Calculated properties

crystal & space group & system & method & remark & result & measured \\
\hline
BaSeF6 & C2 & - & GGA-PBEsol & - & photon energy at which the absorption coefficient reaches 10 μm⁻¹ 4.405 eV; reflectance at 589 nm 8.905 %; n at 589 nm 1.851; imaginary refractive index (589 nm) 0.000; n at 193 nm 1.857; imaginary refractive index (193 nm) 0.285 & - \\
MgZn5Se6 & R32 & - & GGA-PBEsol & - & formation energy from the elements -0.61 eV atom⁻¹ & - \\
RbKAgAs & P21/m & - & r²SCAN & - & formation energy from the elements -0.49 eV atom⁻¹ & - \\
A15 V3Pd & Pm-3n & +1.5% uniaxial strain along [111] & GGA-PBEsol & - & mean atomic volume 13.5 Å^3/atom & unstrained V3Pd (Pm-3n): volume 13.96 Å³/atom (diffraction) \\
K$_2$HgGeSe$_4$ & No. 121 & - & DFT-LDA & - & mean atomic volume 25.4 Å^3/atom & - \\
Ta$_4$Nb$_5$ & No. 139 & - & GGA-PBEsol & without LO-TO splitting & maximum zone-center phonon frequency (no LO-TO splitting) 189 cm^-1 & - \\
Sr$_2$CaI$_6$ & No. 12 & - & rev-vdW-DF2 & - & calculated min. direct gap 3.604 eV & - \\
WTi$_2$O$_6$ & No. 5 & - & PBEsol+DMFT & - & long-time d-shell moment in the paramagnet (maximum over sites) 0.145 μ_B; largest equal-time local magnetic moment of any d shell 1.251 μ_B; m*/m$_{band}$ 1.093 & - \\
aluminum arsenate & No. 20 & (001) biaxial strain, ε$_∥$ = -3%, ε$_⊥$ = 0 & HSE06+BSE & - & electron–hole binding energy of the lowest direct excitonic state 1.685 eV; refractive index at λ = 589 nm from the Bethe–Salpeter equation 1.646 & unstrained AlAsO4 (trigonal, P3121): refractive index 1.596 (at 589.6 nm) \\
beta-lead(II) oxide & No. 57 & +3.6% (100) biaxial strain & rev-vdW-DF2 & doubtful: two programs disagree under rev-vdW-DF2 & strain energy per atom 11.99 meV atom⁻¹ & - \\
YMnSb$_2$ & No. 129 & - & DFT-LDA & - & density of electronic states g(E) within roughly 0.2 eV on either side of the Fermi level 0.910 states/eV per atom; highest spin magnetic moment among all atomic sites 2.965 μ_B & - \\
Sc$_4$Sb$_2$AsP & No. 164 & - & GGA-PBEsol & - & mean atomic volume 21.7 Å^3/atom & - \\
PbMg$_2$Cl$_6$ & No. 162 & - & GGA-PBEsol & - & mean atomic volume 24.6 Å^3/atom & - \\
Ge$_2$Te & No. 63 & - & mBEEF & - & calculated energy band gap 0.00 eV & - \\
RbTlSc2S4 & P-6m2 & - & HSE & - & calculated energy band gap 2.18 eV & - \\
C$_4$H$_3$BrN$_2$ & No. 14 & under 3 GPa pressure & DFT-LDA & - & electron effective mass m* 3.03 m₀ & - \\